RuMg3La in Pnma by r2SCAN => volume 23.3 Å³ per atom
β-MnO2 in P42/mnm by r2SCAN+rVV10 => volume 9.1 Å³ per atom [expt.: volume 9.21 Å³/atom (diffraction)]
WMg3O6 in R3 by r2SCAN+rVV10 => volume 10.4 Å³ per atom
AlInMnSe4 in I-4 by HSEsol => volume 26.3 Å³ per atom
Co6Fe in C2/m by r2SCAN => volume 11.1 Å³ per atom
Al7GaIn24N32 in P1 by r2SCANh => volume 14.1 Å³ per atom
pyroxene-type GaBiO3 by r2SCAN+rVV10 => volume 13.7 Å³ per atom
Pd2Mg5 in P6_3/mmc by r2SCAN => volume 18.9 Å³ per atom [expt.: volume 18.86 Å³/atom (diffraction)]
Al8Ag4Tb4H in P2, spin polarization neglected by r2SCAN => volume 18.7 Å³ per atom
Co3CaSi2 in Imma by r2SCAN => volume 13.6 Å³ per atom
SnCsSe3 in P-1 by r2SCAN => volume 36.4 Å³ per atom
MgLaH5 in Cmcm by r2SCAN => volume 9.9 Å³ per atom
NiSe (nickel(II) selenide) in R-3m by r2SCAN+rVV10 => volume 16.5 Å³ per atom [expt.: NiSe (P63/mmc): volume 15.55 Å³/atom (diffraction)]
AlAu3 in Pm-3m by r2SCAN => volume 16.8 Å³ per atom
crednerite MnCuO2 by r2SCAN+U => volume 11.6 Å³ per atom [expt.: volume 11.38 Å³/atom (diffraction)]
FeScO3 in Pnma by r2SCAN => volume 10.2 Å³ per atom
SnCoRh2 in I4/mmm by r2SCAN => volume 14.7 Å³ per atom
Ca2In2O5 in Pnma by HSE06 => volume 14.2 Å³ per atom
Li2HfO3 in Cmmm by r2SCAN => volume 10.6 Å³ per atom
YO (yttrium monoxide) in R-3m by r2SCAN => volume 18.1 Å³ per atom
Ir3Ni13 in Amm2 by r2SCAN => volume 11.4 Å³ per atom
fresnoite (TiBa2Si2O8) by HSE06 => volume 14.7 Å³ per atom [expt.: volume 14.55 Å³/atom (diffraction)]
Ni2Te in P-3m1 by r2SCAN+rVV10 => volume 17.0 Å³ per atom
GaF3 (gallium trifluoride) in R-3c by r2SCAN => volume 11.5 Å³ per atom [expt.: volume 11.77 Å³/atom (293 K, diffraction)]
NaInSe2 in R-3m by r2SCAN+rVV10 => volume 23.6 Å³ per atom [expt.: volume 23.79 Å³/atom (diffraction)]
AgK2As in Cmcm by HSE06 => volume 30.5 Å³ per atom [expt.: AgK2As (C2221): volume 29.86 Å³/atom (diffraction)]
Ti3CBi in Cmcm by r2SCAN => volume 16.2 Å³ per atom
Ti4Zr4CdPb7O24 in Fmm2 by r2SCANh => volume 13.4 Å³ per atom
SnPtHo in P-62m by r2SCAN => volume 21.3 Å³ per atom [expt.: volume 21.00 Å³/atom (diffraction)]
BaV2O6 (barium metavanadate) in C222 by HSEsol => volume 15.3 Å³ per atom
Ir2ZrSi in Pnma by r2SCAN => volume 15.6 Å³ per atom
K3OBr in Pm-3m by r2SCAN => volume 28.0 Å³ per atom